Computed values

compound; symmetry; system; theory; remark; result; expt.
ZrNbCu2Si4; P4mm; -; PBEsol; -; near-Fermi-level density of states (DOS, window half-width ≈ 0.4 eV) 0.221 states/eV per atom; -
monoclinic Al2GeSiO7; Cc; neutral V_O center (site 4 of 7), 44-atom cell, from the pure elements; HSE06; -; defect formation energy 5.0 eV; -
trigonal Sc2CF2; P-3m1; -; PET-MAD-S 1.6+D3(BJ) (machine-learned potential); -; min. optical phonon freq. at Γ (imag. as negative) 188.3 cm^-1; -
monoclinic YCuSTe; P2_1/c; -; HSE06; -; atomic volume 22 A^3/atom; -
tetragonal Mg2PdGa8; P4/mmm; neutral V_Ga center (site 3 of 3), 33-atom cell, from the pure elements; MACE-MPA-0 (machine-learned potential); -; defect formation energy 0.4 eV; -
NiCu2Sb4; C2/m; -; PBEsol; doubtful: the cells may differ in a second way, such as a distortion that only some of them made, so their differences needn't come from the stated change; atomic volume 20 A^3/atom; -
triclinic Sb2SeTe2; P-1; -; LDA; doubtful: the gap is so narrow that the bands may be crossed or inverted; computed minimum direct band gap 0.052 eV; Sb2SeTe2 (R-3m): band gap = 0.34 eV (296 K, optical transmission)
monoclinic La5TlSe2S2; Cm; -; PBEsol; -; "near-Fermi-level density of states (DOS, window half-width ≈ 0.4 eV) 0.505 states/eV per atom; mixing energy relative to La5TlSe4 and La5TlS4 in the I4/m structure 5.976 meV atom⁻¹"; -
ZrTi2MoN2; P2/m; C substituting for N (next to 4 Ti and 2 Zr), 1 in 8; r2SCAN; -; ΔE_sub 2.1 eV; -
cubic Ir2ZnGa; Fm-3m; Sn_Ga center, 1 in 8; HSE06; doubtful; near-Fermi-level density of states (DOS, window half-width ≈ 0.4 eV) 0.197 states/eV per atom; -
rhombohedral ordered Cd0.8Zn0.2Se(11-20) surface; R3m; 4.2 Å film; r2SCAN; -; conduction band minimum below the vacuum level 3.7 eV; -
BaPdGe3; -; (100) film, about 9 Å thick, with Rh for the outermost Pd; r2SCAN; -; near-Fermi-level density of states (DOS, window half-width ≈ 0.2 eV) 0.590 states/eV per atom; -